1. SnICl [Pnma]: r2SCAN+rVV10 volume 34.9 Å³/atom
2. CuBa₃O₅ [I4/mcm]: DFT-r2SCAN net moment 0.33 μB/atom
3. NbHfB₄ [P6/mmm]: DFT-r2SCAN calculated band gap 0.00 eV
4. AcLiSe₂ [P3m1]: r2SCAN+rVV10 energy of formation -1.92 eV/atom
5. Be₄Ni₂KAs₂ [P4/mmm]: DFT-PBEsol energy of formation -0.30 eV/atom
6. CrBO₃ [Pnma]: r2SCAN+U calculated band gap 2.57 eV
7. Pt₂TlS₃ [R-3m]: DD-r2SCANH with spin-orbit coupling excess of the least direct gap over the band gap by DD-r2SCANH 0.00 eV
8. MnLaSi₃ [I4mm]: DFT-r2SCAN energy of formation -0.41 eV/atom
9. BiCaO₂Br [I4mm]: r2SCAN+rVV10 energy of formation -2.16 eV/atom
10. ZrLi₂Br₆ [P-31c]: DFT-r2SCAN volume 27.1 Å³/atom
11. normal spinel TiMg₂O₄: DD-r2SCANH calculated band gap 7.86 eV
12. Fe₂CuNaS₄ [Cm]: r2SCAN+rVV10 density 3.18 g/cm³, cohesive energy 4.08 eV/atom
13. LuCuBeP2 [P-3m1], no spin: DFT-r2SCAN energy of formation -0.86 eV/atom
14. MoZrP₄ [Cm]: DFT-r2SCAN volume 16.4 Å³/atom
15. CaNi2As2 [P4/nmm]: DFT-r2SCAN net moment 0.00 μB/atom
16. RbAlC₂O₆ [R-3m]: r2SCAN+rVV10 volume 11.6 Å³/atom
17. MnCrF4 [C2/m]: DFT-r2SCAN calculated least direct gap 1.76 eV
18. zinc-blende HgSe [F-43m]: r2SCAN+rVV10 shear modulus 12.6 GPa, Young's modulus 34.9 GPa; vs observed: shear modulus = 14.8 GPa (isotropic average of measured elastic constants)
19. NaB₂ [P6/mmm]: DFT-PBE density 2.15 g/cm³, cohesive energy 4.22 eV/atom, states at Fermi level 0.33 per eV per atom
20. Cs2RbInO3 [C2/m]: r2SCAN+rVV10 shear modulus 13 GPa, Young's modulus 34 GPa
21. Ba₂LuBeO₆B [R3m]: DFT-r2SCAN energy of formation -3.18 eV/atom
22. Mn₄PN₅ [C2]: DFT-r2SCAN net moment 0.00 μB/atom
23. YLa₂P₂ [I4mm]: DFT-r2SCAN density 4.77 g/cm³, energy above competing phases 95 meV/atom, cohesive energy 5.13 eV/atom, states at Fermi level 0.55 per eV per atom
24. SnPbTl₂F₆ [P1]: r2SCAN+rVV10 energy of formation -2.26 eV/atom
25. BaCs₂I₄ [I-42d]: PBEsol, harmonic lowest optical phonon at Γ (negative if imaginary) by PBEsol 29 cm⁻¹, highest phonon at Γ without the LO shift by PBEsol 88 cm⁻¹, lowest phonon among the waves that double the cell (negative if imaginary) by PBEsol 16 cm⁻¹, most imaginary phonon (negative, or 0 if there is none) by PBEsol 0 cm⁻¹, top of the phonon spectrum by PBEsol 110 cm⁻¹, mean phonon frequency by PBEsol 57 cm⁻¹
26. EuRbAs₂O₇ [R3]: DFT-PBEsol energy to lift an f electron into the empty bands, in the Hubbard-I limit 8.4 eV
27. La₂Ca₂C [R-3m]: r2SCAN+rVV10 net moment 0.00 μB/atom
28. Ca₂Rb₃Br₆F [I4/mmm]: r2SCAN+rVV10 density 3.35 g/cm³, energy above competing phases 54 meV/atom, cohesive energy 3.76 eV/atom
29. SrNi3O6 [R-3c]: r2SCAN+U net moment 0.00 μB/atom
30. Fe₂ZrGe₂ [I4/mmm]: DFT-r2SCAN (remark: the magnetic order is undecided) net moment 0.00 μB/atom
31. Pd5Ag2ZnSn2 [R-3m]: DFT-r2SCAN bulk modulus 139 GPa
32. CsBrO₄ [I4₁/amd]: DFT-r2SCAN net moment 0.00 μB/atom